Calculated properties

compound, symmetry, case, functional, volume [Å³ per atom], experimental value
ZrSeTe, C2/m, +1.6% uniaxial strain along [010], rev-vdW-DF2, 28.0, -
GeCl2Br2, C2/c, pressure: 6 GPa, rev-vdW-DF2, 23.4, -
BaPdBi2, Cmcm, -, GGA-PBEsol, 30.1, -
Ag2SiO3, P212121, under uniaxial strain of +0.8% in the [010] direction, GGA-PBEsol, 13.2, unstrained Ag2SiO3 (P212121): volume 13.35 Å³/atom (diffraction)
Nb4ZrC4, I4/m, -, MACE-MPA-0 (machine-learned potential), 12.9, -
HfZrNi2Au, Cmmm, -1% (001) biaxial strain, GGA-PBEsol, 15.6, -
Sn8GeC7, P-4, -, GGA-PBEsol, 20.0, -
In2GaAlSb4, Amm2, -, r2SCAN meta-GGA, 32.1, -
Nb, Im-3m, -0.8% (110) biaxial strain, GFN1-xTB (tight binding), 19.0, unstrained Nb (Im-3m): volume 17.98 Å³/atom (diffraction)
KAlO2, Pbca, -0.8% biaxial strain in the (001) plane, r2SCAN+rVV10, 13.9, "unstrained KAlO2 (Pbca): volume 14.35 Å³/atom (300 K, diffraction)"
Ag6CdIn, P4/mmm, -, PET-OMat-S (machine-learned potential), 18.8, -
Ca2Ir4ZnSi3, P-4m2, -, SevenNet-l3i5 (machine-learned potential), 17.3, -
Al5InNP3As2, Pm, -, r2SCAN meta-GGA, 20.1, -
TlLiZnS2, I-4m2, -, r2SCAN meta-GGA, 20.7, -
UPS, I4/mmm, -, MACE-MPA-0 (machine-learned potential), 18.4, UPS (P4/nmm): volume 19.34 Å³/atom (diffraction)
NbPt2, Immm, -, MACE-MPA-0 (machine-learned potential), 16.3, volume 15.60 Å³/atom (diffraction)